DFT results

compound	space group	case	lab value	method	result
Cu2BeSiTe4	I-42m	temperature: 300, mass of: Te, mass: 79.0	-	Boltzmann equation in r²SCAN, with Te's mass set to 79	relative coherence contribution to the lattice thermal conductivity at room temperature (BTE, r2SCAN, one element's mass changed) 0.83 %; relative weight of four-phonon processes in the scattering of heat-conducting phonons at room temperature after changing the mass of one atomic species (r2SCAN Boltzmann transport) 11.4 %; phonon mean free path at 50% cumulative lattice thermal conductivity at room temperature (BTE, r2SCAN, one element's mass changed) 140.5 nm; a-axis lattice thermal conductivity κ_lat at room temperature with mass substitution on one element (r2SCAN, phonon BTE) 12.63 W m⁻¹ K⁻¹; κL along b at room temperature (r2SCAN, phonon BTE, modified mass for one element) 12.63 W m⁻¹ K⁻¹; c-axis lattice thermal conductivity at room temperature from the Boltzmann transport equation in r2SCAN with the atomic mass of one element altered 9.05 W m⁻¹ K⁻¹
Cd2ZnSe3	Imm2	-	Cd2ZnSe3 (alloy, P63mc): band gap = 1.99 eV (295 K, photoluminescence)	HSE06	calculated Eg 1.6 eV
YCu4Zn8	I4/mmm	-	-	r²SCAN, Reuss's bound at 300 K	bulk modulus (Reuss bound) at room temperature calculated with r²SCAN 101.8 GPa
SrCaSi	Pnma	-	-	r2SCAN	e-ph coupling parameter for 0.05 excess electrons per atom using the r²SCAN functional 0.186; r2SCAN logarithmically averaged phonon energy ħω_log with 0.05 added electrons per atom 14.0 meV; r2SCAN-based critical temperature for superconductivity in anisotropic theory under n-type doping of 0.05 electrons per atom 0.0 K; superconducting critical temperature Tc with 0.05 added electrons per atom in r2SCAN 0.0 K